DFT results

CsCu₂Br₃ (space group No. 63), uniaxial [010] strain of +1%, laterally clamped by PBEsol -> CBM effective mass 0.31 m_e
TaW4Mo3 (space group Cmmm), +1% uniaxial strain along [010] by PBEsol -> electronic density of states near the Fermi level (within about 0.2 eV) 0.462 states/eV per atom, energy relative to the unstrained structure 1.620 meV per atom, σ_uniaxial (tensile > 0) 3.489 GPa
Y₃In₂AlN₆ (space group No. 99) by r2SCAN (remark: doubtful: the result may have an error that comes from the set-up or the analysis) -> CBM effective mass 0.22 m_e
ilmenite-type MgGeO₃ by PBEsol -> formation enthalpy -2.27 eV per atom [observed: MgGeO3 (phase not stated): formation enthalpy -1208.3 kJ/mol (298 K)]
Zr₂InBiTe₂ (space group No. 115) by MACE-MPA-0 (machine-learned potential) (remark: without LO-TO splitting) -> highest Γ-point phonon frequency 184 1/cm
Ti4TeO3 (space group P-6m2) by SevenNet-0 (machine-learned potential) -> atomic volume 12.5 Å^3/atom
MgZn₅O₆ (space group No. 156) by HSE06@PBE -> calculated Eg^dir 2.818 eV
trigonal Te by r2SCAN+D3(BJ) -> atomic volume 34.2 Å^3/atom [observed: volume 33.77 Å³/atom (diffraction)]
ordered Zr₀.₂₅Hf₀.₅Ti₀.₂₅S₂ (space group No. 21) by PET-OMAD-S (machine-learned potential) -> atomic volume 21.6 Å^3/atom
HgZnS2 (space group Cm), +0.75% biaxial strain in the (010) plane by r2SCAN -> a 14.89 Å, b-axis lattice constant 3.936 Å, lattice constant c 9.694 Å, ρ_calc 6.007 g cm⁻³, nearest-neighbor distance averaged over all atoms 2.419 Å, minimum first-shell distance around S 2.353 Å
RuCoPdNi (space group No. 47), biaxial ε∥ = +3%, (001) plane by revPBE -> electronic density of states near the Fermi level (within about 0.2 eV) 1.267 states/eV per atom, spin polarization near the Fermi level -30.78 %, max. atomic spin moment ms 1.926 μB
GdPrIn (space group No. 62) by PBE+U (remark: 4f levels left out) -> calculated k-mesh bandgap (can be wider than the actual bandgap, values under 0.1 eV given as 0) 0.00 eV
Mn₂Fe₂Co (space group No. 8) by MEAM (force field) -> atomic volume 11.8 Å^3/atom
SrAl₂ZrO₆ (space group No. 155) by PBEsol (remark: doubtful: it includes the strain energy of another functional's geometry) -> formation enthalpy -3.20 eV per atom
ordered Hf₀.₂₅Zr₀.₇₅O₂ (space group No. 25), biaxial ε∥ = +2%, (001) plane by PBE -> a 3.689 Å, b-axis lattice constant 7.375 Å, lattice constant c 5.228 Å, ρ_calc 6.773 g cm⁻³, nearest-neighbor distance averaged over all atoms 2.094 Å, minimum first-shell distance around Zr 2.093 Å
Pd₃Nb₂Se₈ (space group No. 55), biaxial ε∥ = +1%, (001) plane by r2SCAN -> longest Se bond length in the first coordination shell 2.668 Å, εzz (z normal to the (001) plane) -0.174 %